Q: What does DFT (PBE) give for C54-titanium disilicide (+0.75% equibiaxial strain in (001))?
A: The computed electronic band gap is 0.00 eV.
In the lab, unstrained TiSi2 (Fddd) shows a band gap of 0 eV (a metal, no gap).

Task: estimate the DFT (r2SCAN) result for rock-salt CsCl in Fm-3m.
Answer: computed electronic band gap 5.50 eV
As measured, CsCl (Pm-3m) has a band gap of 8.3 eV.

Q: What does DFT (r2SCAN) give for Al1 Ga1 In1 Sb3 in Cm?
A: The ΔEf is -0.24 eV/atom.

Q: What does PBE0@PBE give for Ba4 Hf1 O6 in R-3c (-0.5% equibiaxial strain in (0001))?
A: The computed electronic band gap is 5.41 eV.

Q: What does MACE-MPA-0 (machine-learned potential) give for As1 Eu1 Ga1 Ru2 in I4mm (+1.5% biaxial strain parallel to (001), zero out-of-plane strain)?
A: The ΔE vs. the undeformed cell is 5.670 meV atom⁻¹ and the mean in-plane stress (negative in compression) is 3.100 GPa.

Q: What does PET-MAD-S 1.6 (machine-learned potential) give for PtCoO2 in R-3m (-0.75% biaxial strain in the (0001) plane)?
A: The ΔE vs. the undeformed cell is 1.968 meV atom⁻¹ and the mean in-plane stress (negative in compression) is -4.023 GPa.

Task: estimate the PBE+D3(BJ) result for ordered Sc2Se1.5Te1.5 in Cm.
Answer: V/N 23.5 Å^3/atom

Task: estimate the DFT (PBEsol) result for As1 Ga3 P1 Sb1 in P3m1.
Answer: crystallographic density Dx 5.099 g cm⁻³, average nearest-neighbour interatomic distance 2.435 Å, lattice parameter a 4.059 Å, lattice constant c 9.968 Å and average Ga-site bond length (4 nearest neighbors) 2.490 Å

Task: estimate the PBE+rVV10L result for C1 N1 Ta1 V1 in Pmm2 (+1.5% [100] uniaxial strain, lateral dimensions fixed).
Answer: computed electronic band gap 0.00 eV

Q: What does rVV10 give for Sn3Ge2 in R-3m?
A: The crystallographic density Dx is 6.429 g cm⁻³, the average nearest-neighbour interatomic distance is 3.170 Å, the lattice parameter a is 3.374 Å, the lattice constant c is 39.40 Å and the average Sn-site bond length (12 nearest neighbors) is 3.352 Å.

Task: estimate the DFT (PBE) result for cubic chromium nitride (uniaxial strain ∥ [111]: -1%) (remark: not the ground state).
Answer: V/N 8.9 Å^3/atom
When unstrained CrN (Fm-3m) is measured, the volume is 8.92 Å³/atom (diffraction).

Q: What does DFT (LDA) give for SnSi5 in Imm2?
A: The V/N is 21.7 Å^3/atom.